{"formula": "AgZnAsS₄", "sg": "#82", "xc": "DFT-PBEsol", "remark": "without LO-TO splitting", "highest-frequency Γ mode without LO–TO splitting [1/cm]": 382}
{"formula": "HfV₂B₆", "sg": "#191", "xc": "DFT (LDA)", "mean density of states in a window of roughly ±0.2 eV centred on EF [states/eV per atom]": 0.357}
{"formula": "BaMg₃Se₄", "sg": "#194", "xc": "MACE-MPA-0 (machine-learned potential)", "formation energy per atom [eV atom⁻¹]": -1.4}
{"formula": "Ni₂AuCd", "sg": "#123", "xc": "DFT-HSE06", "mean density of states in a window of roughly ±0.2 eV centred on EF [states/eV per atom]": 0.296, "mean carrier speed at the Fermi energy [10⁵ m/s]": 6.481}
{"formula": "In4As3Bi", "sg": "P-43m", "xc": "DFT-r2SCAN", "remark": "without LO-TO splitting", "highest-frequency Γ mode without LO–TO splitting [1/cm]": 197}
{"formula": "As₃Se₂", "sg": "#166", "xc": "BEEF-vdW", "formation energy per atom [eV atom⁻¹]": 0.0}
{"formula": "Ta₅Ni", "sg": "#12", "xc": "DFT-r2SCAN", "mean density of states in a window of roughly ±0.2 eV centred on EF [states/eV per atom]": 0.832}
{"formula": "MgZn₄O₅", "sg": "#82", "xc": "DFT (LDA)", "lowest optical-branch frequency at the BZ center (negative for an imaginary mode) [1/cm]": 129.8}
{"formula": "Cu₈Ag", "sg": "#139", "xc": "PET-OMat-S (machine-learned potential)", "lowest optical-branch frequency at the BZ center (negative for an imaginary mode) [1/cm]": 113.7}
{"formula": "In₂GaAlAs₄", "sg": "#160", "xc": "DFT-r2SCAN", "lowest optical-branch frequency at the BZ center (negative for an imaginary mode) [1/cm]": 39.62, "directionally averaged lattice thermal conductivity κL at 300 K [W/(m K)]": 19.20, "phonon thermal conductivity perpendicular to the c-axis at 300 K [W/(m K)]": 21.17, "directionally averaged lattice thermal conductivity at 300 K without isotope scattering [W/(m K)]": 19.28}
{"formula": "Cs₂GeF₄Br₂", "sg": "#139", "xc": "DFT-r2SCAN", "formation energy per atom [eV atom⁻¹]": -2.5}
{"formula": "α-SnS", "xc": "LAK", "volume [Å3/atom]": 29, "lab value": "volume 24.19 Å³/atom (diffraction)"}
{"formula": "TiMnRhGe", "sg": "F-43m", "xc": "HSEsol", "bulk modulus B [GPa]": 244}
{"formula": "Ca₄As₂ClBr", "sg": "#10", "xc": "DFT-r2SCAN", "remark": "doubtful", "electron effective mass [m0]": 0.47}
{"formula": "HfOI₂", "sg": "#8", "xc": "HSE06+D3(BJ)", "computed energy gap [eV]": 1.8}
{"formula": "Ca₂Ga₂Se₅", "sg": "#164", "xc": "PET-MAD-S 1.6+D3(BJ) (machine-learned potential)", "bulk modulus B [GPa]": 37}